Simulation summary

Within r2SCAN+D4, SrB₂SiS₆ [P1, triclinic] (remark: doubtful) is found to have an electron effective mass of 0.50 m_0.

Zn₈S₆TeSe [Pm, monoclinic] was studied in Stillinger-Weber (force field), where its arithmetic mean of the Voigt and Reuss shear moduli equals 32.03 GPa, its isotropic Young's modulus in the Voigt–Reuss–Hill (VRH) scheme equals 84.83 GPa, its Poisson's ratio (Hill) equals 0.324, its longitudinal sound velocity vl (polycrystalline) equals 5.251 km s⁻¹, its transverse sound velocity vt of the polycrystalline aggregate equals 2.678 km s⁻¹ and its Debye temperature derived from elastic moduli equals 321.6 K.

Rb₂Li₂MgZnSe₄ [C222, orthorhombic] was studied in r2SCAN+D3(BJ)-ATM, where its formation energy per atom equals -1.39 eV/atom.

α-cristobalite GeO₂ (+2% equibiaxial strain in (110)) was studied in DFT (PBEsol), where its mean atomic volume equals 15.3 Å^3/atom. Experiment gives unstrained GeO2 (P42/mnm) a volume of 9.20 Å³/atom (diffraction).